Within DFT (PBEsol), CoNi₇B₄ (Amm2) (-1% uniaxial strain along [001]) is found to have a lattice constant a of 6.972 Å, a cell parameter along the b axis of 4.212 Å, a unit-cell edge length c of 6.893 Å, a theoretical density of 8.416 g cm⁻³, an average nearest-neighbor distance ⟨dNN⟩ of 2.082 Å and a shortest Ni nearest-neighbour distance of 2.090 Å.

Within DFT (PBEsol), Si (silicon) (C2/m) is found to have an atomic volume of 21 Å3/atom. As measured, Si (Fd-3m) has a volume of 20.02 Å³/atom (300 K, diffraction).

MgSc2Ni (P4/mmm) was studied in PBEsol+DMFT, where its largest long-lived d-shell local moment in the paramagnetic state equals 0.078 μB, its highest instantaneous on-site magnetic moment of the d electrons equals 1.018 μB and its quasiparticle mass enhancement 1/Z equals 1.097.

Within PBEsol+DMFT, YTa₄Mn₅ (P4/mmm) is found to have a largest long-lived d-shell local moment in the paramagnetic state of 0.566 μB, a highest instantaneous on-site magnetic moment of the d electrons of 1.930 μB and a quasiparticle mass enhancement 1/Z of 1.435.

Within WC, In₂Al₄As₅P (P3m1) is found to have a formation energy from the elements of -0.4 eV per atom.

C₂H₇N₃O₂ (P1̄) (at 4 GPa) was studied in r2SCAN+D3(BJ) (remark: doubtful: two programs disagree under rVV10), where its unit-cell edge length c equals 8.179 Å. Experimentally, C2H7N3O2 (P-1) has a = 4.345, b = 6.295, c = 8.543 Å (single crystal, 293 K, single-crystal X-ray diffraction, on the paper's own axes).

Within DFT (r2SCAN), CuAlTiSe₄ (I4̄) is found to have a median energy of optical excitations of 3.224 eV.

Hf₃Zr₃RuBi₂ (P6̄2m) was studied in DFT-LDA, where its atomic volume equals 21 Å3/atom.

Within rev-vdW-DF2, Mo2V2STe7 (P3m1) (+1% uniaxial strain along [0001]) is found to have an atomic volume of 24 Å3/atom.

Within r2SCAN-L, SiGe (P4̄m2) (+1.5% biaxial strain in the (100) plane, other dimensions held) is found to have a theoretical electronic band gap of 0.6 eV. In the lab, Si0.5Ge0.5 (alloy, amorphous) shows an optical gap of 1.43 eV (film, hydrogenated a-Si,Ge:H, about 50 at.% Ge, magnetron sputtered, Tauc plot).

MoCo₂Al (Fm3̄m) was studied in TM, where its total magnetic moment per atom equals 0.7 μ_B/atom.

CaPt₂Au₄ (I4/mmm) (+2.4% uniaxial strain along [110]) was studied in PET-OMat-S (machine-learned potential), where its strain-induced change in total energy equals 5.029 meV per atom and its uniaxial tensile stress (negative in compression) equals 3.442 GPa.

Within PET-MAD-S 1.6+D3(BJ) (machine-learned potential), C8H7NO2 (P21) is found to have an atomic volume of 10 Å3/atom. In experiments on it, the volume is 9.86 Å³/atom (110 K, diffraction).

Ti5Cu3Pt2 (P3m1) was studied in EAM (force field), where its frequency of the lowest Γ-point optical mode (negative values denote imaginary frequencies) equals 24.22 cm^-1.

Ca₂ScVO₆ (P4/mmm) was studied in MS2 (remark: doubtful: it includes the strain energy of another functional's geometry), where its formation energy from the elements equals -3.0 eV per atom.

Li₂PbSi (F4̄3m) was studied in PET-OMAD-S (machine-learned potential), where its formation energy from the elements equals 0.0 eV per atom.